C7H13InO2 (P-1): calculated and measured properties

### Volume
| source | value | notes |
|---|---|---|
| r²SCAN+rVV10 | 9.34 Å³/atom | calculated |
| lab | 9.91 Å³/atom | 90 K, diffraction |
| lab | 10.41 Å³/atom | 293 K, diffraction |